crystal & symmetry & functional & volume per atom [Å³ per atom] & experiment \\
\hline
Li₂AuGa & #216 & r²SCAN & 15 & volume = 14.81 Å³/atom (diffraction) \\